Simulation summary

the ordered Ge<sub>0.5</sub>Si<sub>0.5</sub>O<sub>2</sub>(001) surface [P2<sub>1</sub>, monoclinic] (t<sub>film</sub> = 21.4 Å) was studied in GGA-PBE, where its electron affinity equals 5.50 eV.
Within GGA-PBEsol, In3PAsSb [P3m1] is found to have an energy of formation of -0.12 eV per atom.
the Zn<sub>2</sub>ScTe<sub>3</sub>H(11-20) surface [P-6m2, hexagonal] (t<sub>film</sub> = 5.8 Å) was studied in r²SCAN, where its electron affinity equals 4.49 eV.
Within PBE+D3(BJ), neutral Se on the W site (site 2 of 2) in MoW<sub>2</sub>NbSe<sub>8</sub> [Pmm2, orthorhombic] (24-atom simulation cell) is found to have a mean outward shift of the defect site's first shell of neighbours of 0.189 Å and a largest shift of a host atom of 0.491 Å.
Within PBE+D4, BAlSb<sub>2</sub> [R3m, rhombohedral] (remark: doubtful: it includes the strain energy of another functional's geometry) is found to have an energy of formation of 0.35 eV per atom.
Within r²SCAN, Si4C3Ge [Amm2] is found to have a lattice constant a of 3.201 Å, a lattice constant b of 6.670 Å and a lattice constant c of 9.443 Å.
Within GGA-PBE, the AlInO<sub>3</sub>(010) surface [Cc, monoclinic] (t<sub>film</sub> = 12.3 Å) is found to have a mean distance to the nearest neighbour of 1.818 Å, a distance between the film's outermost nuclei of 11.31 Å and a shortest distance between two atoms of 1.704 Å.
A (110)-oriented surface of zircon (ZrSiO<sub>4</sub>) (t<sub>film</sub> = 7.1 Å) was studied in PBE0@PBE, where its electron affinity equals 2.55 eV.
Within SevenNet-0 (machine-learned potential), AlIn<sub>2</sub>YO<sub>6</sub> [R3, rhombohedral] is found to have a shear modulus (Hill average) of 64.19 GPa, a Young's modulus (Hill average) of 169.9 GPa, an elastic constant C11 of 269.9 GPa, an elastic constant C12 of 138.8 GPa, an elastic constant C13 of 104.7 GPa and an elastic constant C33 of 221.5 GPa.
Within DFT-LDA, a sheet of SnSSe [P3m1] (1 layer) is found to have a calculated band gap of 0.86 eV. Experimentally, SnSSe (alloy, P-3m1) has a band gap of 1.59 eV (nanostructure, diffuse reflectance).
The (110) surface of zinc-blende BP [F-43m] (9.6 Å film) was studied in r²SCAN+D4, where its surface energy equals 2.32 J/m².
Within rSCAN, In2GaTe3 [P-3m1] is found to have a density of states within about 0.4 eV of the Fermi level of 0.415 states/eV per atom.
A neutral missing As atom in B<sub>2</sub>AsSb [R3m, rhombohedral] (28-atom simulation cell) was studied in GGA-PBEsol, where its calculated widest gap near the Fermi level equals 0.325 eV and its calculated gap between filled and empty levels equals 0.000 eV.
Within GGA-PBEsol, the ordered HgS<sub>0.6</sub>Se<sub>0.4</sub>(11-20) surface [R3m, rhombohedral] (t<sub>film</sub> = 6.4 Å) is found to have an ionization potential of 5.61 eV.
Sn<sub>3</sub>VO<sub>8</sub> [Immm, orthorhombic] was studied in AM05, where its largest spin moment on one atom equals 0.925 μB and its energy of mixing from VO2 and SnO2 in the P42/mnm structure equals 48.09 meV/atom.
the PtIrGeSi(100) surface [Pmn2<sub>1</sub>, orthorhombic] (t<sub>film</sub> = 10.8 Å) was studied in GGA-PBEsol, where its work function equals 4.91 eV.